{"compound": "Ba5Si2N6", "space_group": "P212121, no. 19", "measured": "volume = 18.66 Å³/atom (diffraction)", "method": "DFT (r2SCAN)", "V/N [A^3/atom]": 18.9}
{"compound": "L10 PdMn", "space_group": "P4/mmm, no. 123", "method": "DFT (r2SCAN)", "D_calc [g/cm³]": 9.09, "energy above the convex hull of competing phases [meV per atom]": -79, "cohesive energy [eV per atom]": 4.21, "electronic DOS g(EF) [per eV per atom]": 0.12}